Formula, Space group, Case, Theory, Remark, Result, experiment
cubic LiTaCoAl, F-43m, -, DD-RSH-CAM, "doubtful: the cells may be in different spin or electronic states, so their differences needn't come from the stated change", calculated maximum gap around the Fermi energy 1.006 eV; calculated energy gap between occupied and unoccupied states 1.006 eV, -
orthorhombic indium(II) sulfide (InS), Pnnm, "Rh atom occupying an In lattice site (Rh_In), on 1 of 16 sublattice sites", SOGGA11, -, calculated maximum gap around the Fermi energy 1.267 eV; calculated energy gap between occupied and unoccupied states 1.267 eV, "undoped InS (orthorhombic, Pnnm): band gap = 2.11 eV (single crystal, 10 K, optical absorption)"
tetragonal GaAl4As3Sb2, I-4m2, "neutral O in an interstitial position (O_i), 30 atoms/cell", HLE16, -, calculated maximum gap around the Fermi energy 1.062 eV; calculated energy gap between occupied and unoccupied states 1.062 eV, -
rhombohedral CsK2InCl6, R3, "neutral vacancy on the In sublattice (V_In), 40 atoms/cell", HSEsol, -, calculated maximum gap around the Fermi energy 2.460 eV; calculated energy gap between occupied and unoccupied states 2.460 eV; net spin magnetic moment per cell 3 μB; largest local magnetic moment (spin contribution) 0.456 μB, -
ZnCN2, R-3m, "neutral F interstitial, 32-atom cell", B1WC, "doubtful: a hybrid seldom loses a moment, so this one has probably kept a false state from its start", calculated maximum gap around the Fermi energy 2.385 eV; calculated energy gap between occupied and unoccupied states 0.000 eV; net spin magnetic moment per cell 0.000 μB; largest local magnetic moment (spin contribution) 0.000 μB, undoped ZnCN2 (I-42d): band gap = 4.32 eV (indirect gap)
monoclinic NiBF5, C2/c, -, r²SCAN+rVV10, not the ground state, calculated maximum gap around the Fermi energy 2.518 eV; calculated energy gap between occupied and unoccupied states 2.518 eV, -
15R-carborundum, R3m, "Ir atom occupying a Si lattice site (Ir_Si) (site 2 of 5), on 1 of 20 sublattice sites", HSE06, "doubtful: the moment doesn't fit the electron count, so bands are partly filled on this k-mesh", calculated maximum gap around the Fermi energy 0.898 eV; calculated energy gap between occupied and unoccupied states 0.000 eV; net spin magnetic moment per cell 0.750 μB; largest local magnetic moment (spin contribution) 0.445 μB, "undoped SiC (15R, R3m): band gap = 3.0 eV (indirect)"
cubic calcium difluoride, -, "K atom occupying a Ca lattice site (K_Ca), 25% K substitution", HSE06, -, calculated maximum gap around the Fermi energy 8.264 eV; calculated energy gap between occupied and unoccupied states 0.000 eV; net spin magnetic moment per cell 1 μB; largest local magnetic moment (spin contribution) 0.122 μB, "undoped CaF2 (fluorite, Fm-3m): band gap = 12.0 eV"